## Y3BiS6 (P2_1, #4)
DFT (r2SCAN) results
net magnetization: 0.00 μB per atom

## LiPd2Cu (P4/mmm, #123)
DFT (r2SCAN) results
heat of formation: -0.30 eV per atom

## LaPt5Ge2 (I4/mmm, #139)
DFT (r2SCAN) results
cell volume per atom: 17.3 Å3/atom

## BeCdGe2P4 (1 2 1) (I-4, #82)
DFT (r2SCAN) results
γ_surf: 0.84 J m-2

## PuNi3-type GdFe3 (R-3m)
DFT (r2SCAN) results
bulk modulus B0: 104 GPa

## orthorhombic BaCu2S2
DFT (r2SCAN) results
shear modulus of elasticity: 35 GPa
elastic modulus (E): 91 GPa

## LaAlTeO6 (11-22) (P312, #149)
DFT (r2SCAN) results
γ_surf: 1.22 J m-2

## Dy4RuTe (Pnma, #62)
DFT (r2SCAN) results
mass density: 9.34 g cm⁻³
energy relative to competing phases: 10 meV/atom
N(EF): 0.70 per eV per atom

## TlBiS2 (thallium bismuth sulfide) (R-3m, #166)
QSGW with the vertex results
Eg (QSGW with vertex corrections): 1.07 eV
minimum direct band gap from QSGW with vertex corrections: 1.07 eV
lab value: band gap 0.4 eV

## Bi3Cu4InW8O32 (P-1), (013) surface
DFT (r2SCAN) results
remark: perhaps lowered by a distortion
γ_surf: 0.45 J m-2

## Bi3SbTe6 (R3m, #160)
r2SCAN+rVV10 results
cell volume per atom: 34.5 Å3/atom

## Lu8Bi7TeO32 (C2, #5)
hybrid DFT (HSE06) results
mass density: 9.66 g cm⁻³
energy relative to competing phases: 67 meV/atom

## layered lithium trititanate
hybrid DFT (HSE06) results
heat of formation: -2.97 eV per atom

## HoCu2Si2 (I4/mmm, #139)
DFT (r2SCAN) results
heat of formation: -0.64 eV per atom

## VMo (2 0 1) (Cmmm, #65)
DFT (r2SCAN) results
γ_surf: 3.23 J m-2

## La4Sb3 (4 1 1) (I-43d, #220)
DFT (r2SCAN) results
γ_surf: 0.89 J m-2

## Sc3VO6 (R-3, #148)
DFT (r2SCAN) results
heat of formation: -3.56 eV per atom

## Sc11Nb3O24 (P1, #1)
r2SCAN+rVV10 results
net magnetization: 0.00 μB per atom

## Hf3Ge (1 1 0) (P4_2/n, #86)
BEEF-vdW, on RPBE's structures results
adsorption energy ΔE_H calculated with the BEEF-vdW functional: -0.86 eV

## MgZnSnO4 (1 2 1) (Imma, #74)
DFT (r2SCAN) results
γ_surf: 1.58 J m-2

## CaSc2O4 (calcium scandate) (Pnma, #62)
DFT (r2SCAN) results
separation between the self-trapped electron level and the bottom of the conduction band: 0.79 eV
energy gain on self-trapping of an excess electron: 0.13 eV
Sc-site electron polaron level below the conduction band edge: 0.79 eV

## La17Sn6ReO36 (P1, #1)
hybrid DFT (HSE06) results
computed Eg (direct): 1.88 eV

## ordered Mg0.25Zn0.75O (Cm, #8)
DD-RSH-CAM with spin-orbit coupling results
computed bandgap: 4.75 eV
lab value: Mg0.25Zn0.75O (alloy, P63mc): band gap 3.83 eV (film, optical absorption)

## Ta3Mo2Os (P-3m1, #164)
DFT (r2SCAN) results
mass density: 15.65 g cm⁻³
energy relative to competing phases: 1 meV/atom
E_coh: 7.58 eV per atom
N(EF): 0.52 per eV per atom